Simulation summary

compound  space group  case  functional  remark  result  experiment
CsKPdGe2  #187  -  rev-vdW-DF2  -  average electron effective mass 0.31 m₀  -
PdNi2In  #123  -  BLYP  -  ΔE_f -0.1 eV per atom  -
HfAu2In  P4/mmm  -  HSE06  -  C13 100.3 GPa; C33 136.2 GPa; C44 5.38 GPa; VRH Poisson's ratio 0.444; longitudinal sound speed in the polycrystalline material 2.872 km s⁻¹; polycrystalline transverse sound velocity 0.912 km s⁻¹  -
Sr2Ir2AlSi  #99  -  HSE06  -  theoretical energy band gap 0.0 eV  -
ZnIn3BiTe4  #1  -  PET-OMat-S+D3(BJ) (machine-learned potential)  -  compression modulus 26 GPa  -
CaAlIn  #139  -  PET-OMat-S (machine-learned potential)  without LO-TO splitting  highest-frequency Γ mode without LO–TO splitting 238 1/cm  -
Sb2Se3  P-3m1  -  HSE12s  -  theoretical energy band gap 0.4 eV  Sb2Se3 (phase not stated): band gap 1.2 eV (direct, approximate)
TiSiO4  Cmmm  -  BLYP  without LO-TO splitting  highest-frequency Γ mode without LO–TO splitting 812 1/cm  -
Al2S3  I41md  -  r²SCAN-L  -  volume 24 A^3/atom  -
MgCd5S2Te4  #156  -  PET-OMAD-S (machine-learned potential)  -  ΔE_f -0.5 eV per atom  -
chalcopyrite zinc germanium phosphide  -  -  HSE12  -  theoretical smallest valence-to-conduction band gap at the same k-point 2.280 eV  smallest direct gap 2.37 eV (chalcopyrite, 298 K)
InGaAl4P6  #156  -  PBEsol  -  theoretical energy band gap 1.0 eV  -
SnGeSe4  #12  -0.75% isotropic strain within the (100) plane  rVV10  without LO-TO splitting  highest-frequency Γ mode without LO–TO splitting 235 1/cm  -
Sc4Ga3N7  #166  -  PBEsol  without LO-TO splitting  highest-frequency Γ mode without LO–TO splitting 676 1/cm  -
Mg2SiGeBi4  #82  -  r2SCAN  -  density ρ 6.054 g/cm³; average nearest-neighbor distance 2.746 Å; a-axis lattice constant 6.601 Å; cell parameter along the c axis 12.41 Å; ⟨d⟩ from the Bi site to its 4 NNs 2.804 Å  -
fluorite-type nickel disilicide  -  -  LDA  -  volume 13 A^3/atom  volume 13.17 Å³/atom (diffraction)